First-principles data

DFT (r2SCAN) run on CuGe12Si16P3 (P1, no. 1) finished: m_e* along [011] = 0.16 m_e, electron effective mass at 31° from the a axis = 0.58 m_e, electron effective mass along a direction 11° from [1−11] = 1.5 m_e
DFT (r2SCAN) run on ZnSO4 (Pmn2_1, no. 31) finished: mean atomic volume = 10.7 Å³ per atom; vs experimental value: ZnSO4 (Pnma): volume 11.48 Å³/atom (diffraction)
DFT (r2SCAN) run on Au4Si (C222_1, no. 20) finished: worst-axis resistivity scaling figure of merit ρ_0 × λ = 59.1 ×10⁻¹⁶ Ω m²
r²SCAN+U run on ZnMnCr2O6 (R3, no. 146) finished: number of electrons in occupied 2p states per O atom = 5.0, DOS-weighted average of E − E_VBM over occupied O 2p states = -3.69 eV
DFT (r2SCAN) run on CsPt2B2 (C2/m) finished: ratio of absorption cross-section to particle volume for a small sphere suspended in water at wavelengths of 400 to 700 nm = 3.7 μm²/μm³, ratio of absorption cross-section to particle volume for a small sphere suspended in water at wavelengths of 700 to 1350 nm = 13 μm²/μm³
DFT (r2SCAN) run on ThCr2Si2-type PrCo2P2 finished: non-4f contribution to the total magnetic moment = 1.71 μB per formula unit, magnetization excluding 4f moments = 0.26 T, percent spin polarization at the Fermi level excluding 4f moments = 10
DFT (r2SCAN) run on Sc8CuIn3 (P63mc) finished: In NQCC (absolute value) = 72.3 MHz, maximum indium nuclear quadrupole resonance (NQR) frequency = 11.2 MHz
DFT (r2SCAN) run on Ni4InSb (Cmcm), 121Sb Mössbauer spectrum finished: antimony isomer shift referenced to InSb = 2.40 mm/s, quadrupole coupling eQV_zz at the Sb site = -2.75 mm/s, electric field gradient V_zz at Sb = 6.28 ×10²¹ V/m², electric field gradient asymmetry η at the antimony nucleus = 0.59
DFT (r2SCAN) run on MgZrN2 (Pnma, no. 62) finished: electric field gradient V_zz at Mg = 0.62 ×10²¹ V/m², electric field gradient asymmetry η at the magnesium nucleus = 0.15, Mg NQCC (absolute value) = 2.98 MHz, maximum magnesium nuclear quadrupole resonance (NQR) frequency = 0.889 MHz, electric field gradient V_zz at Zr = 3.12 ×10²¹ V/m², electric field gradient asymmetry η at the zirconium nucleus = 0.85
DFT (r2SCAN) run on Ca2Au3Zn4Ge (P-4m2, no. 115) finished: Ge NQCC (absolute value) = 44.2 MHz, maximum germanium nuclear quadrupole resonance (NQR) frequency = 7.37 MHz
DFT (r2SCAN) run on NiCu2 (Pnma, no. 62) finished: formation energy = 0.04 eV/atom
DFT (r2SCAN) run on PdPt9In2 (P4/mmm, no. 123) finished: DOS at E_F with SOC = 0.93 per eV per atom
DFT (r2SCAN) run on CsRb5Cl6 (C2/m, no. 12) finished: r²SCAN energy gap without spin-orbit interaction = 5.62 eV
hybrid DFT (HSE06) run on ZnCrTi(PO4)3 (R3c) finished: calculated band gap = 3.80 eV
DFT (r2SCAN) run on PtAgAu3 (C2/c, no. 15) finished: ratio of absorption cross-section to particle volume for a small sphere suspended in water at wavelengths of 400 to 700 nm = 22 μm²/μm³, ratio of absorption cross-section to particle volume for a small sphere suspended in water at wavelengths of 700 to 1350 nm = 5.2 μm²/μm³
r²SCAN+rVV10 run on Ba5Bi2OSe (P4/mmm) finished: B/G ratio = 1.70, speed of sound (longitudinal) = 3.32 km/s, transverse speed of sound = 1.91 km/s, average sound speed v_avg = 2.12 km/s, Θ_D = 189 K, theoretical minimum κ_L = 0.36 W/(m·K)
DFT (r2SCAN) run on Mg2Ga13 (R-3m, no. 166) finished: unscreened Drude ħω_p = 4.66 eV, lowest bare plasma energy over all polarisations = 3.88 eV, lowest plasmon energy = 13.56 eV, plasmonic figure of merit −ε′/ε″ at 633 nm = 0.38, solar absorptivity of the opaque material = 26 %, luminous transmittance of a 10 nm thick film = 9 %
DFT (r2SCAN) run on ZrRhGa (Pnma, no. 62) finished: electric field gradient V_zz at Ga = 4.83 ×10²¹ V/m², electric field gradient asymmetry η at the gallium nucleus = 0.27, Ga NQCC (absolute value) = 20.0 MHz, maximum gallium nuclear quadrupole resonance (NQR) frequency = 10.1 MHz
DFT (r2SCAN) run on Ca2Ag5Zn2Al (P4/mbm, no. 127) finished: interband imaginary permittivity ε″ at 3 eV = 4.0, interband imaginary permittivity ε″ at 5 eV = 4.0
r²SCAN+U run on TlNi(SO4)2 (C2/m, no. 12) finished: J_s = 0.069 T, spin polarization ratio at the Fermi level = 99 %
DFT (r2SCAN) run on Ti4C2ON (R-3m) finished: interband imaginary permittivity ε″ at 3 eV = 8.9, interband imaginary permittivity ε″ at 5 eV = 8.9
DFT (r2SCAN) run on Ag3ScF7 (Cm) finished: Drude plasma frequency = 0.44 eV, rms electron group velocity at E_F = 0.49 ×10⁵ m/s, product of electrical resistivity ρ and carrier mean free path λ = 137 ×10⁻¹⁶ Ω m², minimum unscreened plasma frequency = 0.25 eV, largest principal value of ω_p = 0.53 eV, resistivity × MFP along the best axis = 101 ×10⁻¹⁶ Ω m²
r²SCAN+rVV10 run on RbMnSbTe3 (P2_1/m, no. 11) finished: average Bader volume of Rb = 29.5 Å3, average Bader volume of Mn = 16.1 Å3, average Bader volume of Sb = 25.3 Å3, average Bader volume of Te = 46.2 Å3
DFT (r2SCAN) run on NaPmCr2O8 (I-4m2, no. 119) (remark: 4f levels left out) finished: calculated band gap = 2.51 eV
r²SCAN+rVV10 run on NiVSe3 (Ama2, no. 40) finished: Ni 3d contribution to N(E_F) in states per eV per Ni atom = 0.89, V 3d contribution to N(E_F) in states per eV per V atom = 0.71, Se 4p contribution to N(E_F) in states per eV per Se atom = 0.44
DFT (r2SCAN) run on CaIrAl (Pbcm, no. 57) finished: number of electrons in occupied 5d states per Ir atom = 8.5, normalized first moment of the occupied Ir 5d projected density of states about E_F = -2.48 eV, number of electrons in occupied 3p states per Al atom = 2.3, normalized first moment of the occupied Al 3p projected density of states about E_F = -3.43 eV
DFT (r2SCAN) run on ScAuSb2 (P4/nmm, no. 129) (remark: metallic, and in good metals electrons carry most of the heat) finished: B/G ratio = 3.95, speed of sound (longitudinal) = 3.46 km/s, transverse speed of sound = 1.50 km/s, average sound speed v_avg = 1.70 km/s, Θ_D = 179 K, theoretical minimum κ_L = 0.45 W/(m·K)
hybrid DFT (HSE06) run on Y3IrO6 (R-3, no. 148) finished: calculated band gap = 3.85 eV
DFT (r2SCAN) run on Ta3V3Sn2 (Pmm2, no. 25) finished: DOS at E_F with SOC = 1.03 per eV per atom
DFT (r2SCAN) run on HoCd3 (Cmcm, no. 63) finished: average QTAIM charge of Ho = 1.44 e, average QTAIM charge of Cd = -0.48 e
DFT (r2SCAN) run on MnCoRh2 (P4/mmm) finished: shear modulus μ = 91.3 GPa, tensile modulus = 236 GPa, negative ratio of transverse to axial strain = 0.29, ρ = 9.77 g/cm3, bulk modulus (K) = 192 GPa, elastic anisotropy index Aᵁ = 0.48
r²SCAN+U+rVV10 run on MnFeCl4 (C2/m, no. 12) finished: μ_Mn = 4.49 Bohr magnetons, μ_Fe = -3.63 Bohr magnetons